triclinic Si₂CGe (space group #1) by SCAN => density of states within about 0.4 eV of the Fermi level 0.148 states/eV per atom
trigonal W₂Ti₂C₃Si (space group #164), point defect Nb_W (3-fold site), 8.33% Nb doping by rev-vdW-DF2 => density of states within about 0.4 eV of the Fermi level 0.413 states/eV per atom
hexagonal YRe₂ (space group #194) by AM05 => density of states within about 0.4 eV of the Fermi level 0.752 states/eV per atom
cubic Hf₃TiN₄ (space group #221), neutral point defect Ti_Hf, 32-atom supercell by DFT-PBE => density of states within about 0.4 eV of the Fermi level 0.380 states/eV per atom
monoclinic Ag₉In₂Sn (space group #10) by LDA (VWN) => density of states within about 0.4 eV of the Fermi level 0.292 states/eV per atom
Co (space group Fm-3m) by DFT-PBE => density of states within about 0.4 eV of the Fermi level 1.116 states/eV per atom, spin polarisation near the Fermi level -56.60 %, largest spin moment on one atom 1.652 μB [observed: Co (cubic close-packed (fcc), nanocrystalline, Fm-3m): ordered moment = 1.8 μB (film, 21.6 nm, for Co, 300 K, SQUID magnetometry)]
monoclinic NiFe (space group #5), point defect Co_Fe (site 2 of 3), 16.7% Co doping by DFT-PBEsol => density of states within about 0.4 eV of the Fermi level 1.016 states/eV per atom, spin polarisation near the Fermi level -45.79 %, net spin moment of the cell 18.3 μB, largest spin moment on one atom 2.615 μB
Zr6C5N (space group P-31m) by DFT-PBEsol => density of states within about 0.4 eV of the Fermi level 0.265 states/eV per atom, shear modulus (Hill average) 139.5 GPa, Young's modulus (Hill average) 349.9 GPa, highest zone-centre vibration of the computed cell 673.9 cm⁻¹
orthorhombic Ta₅NbN₆ (space group #25) by DFT-PBEsol => density of states within about 0.4 eV of the Fermi level 0.086 states/eV per atom
cubic NaCu₂ (space group #227), point defect Li_Cu, 1 out of 16 by DFT-r2SCAN => density of states within about 0.4 eV of the Fermi level 0.274 states/eV per atom
trigonal SnPt₃S₂Se₆ (space group #156), point defect As_Se (site 6 of 6), 1 out of 24 by DFT (LDA) => density of states within about 0.4 eV of the Fermi level 0.184 states/eV per atom
monoclinic Sn₂Si₂CGe₃ (space group #6), point defect Sb_Sn (next to 2 C), 25% Sb doping by DFT-PBEsol => density of states within about 0.4 eV of the Fermi level 0.141 states/eV per atom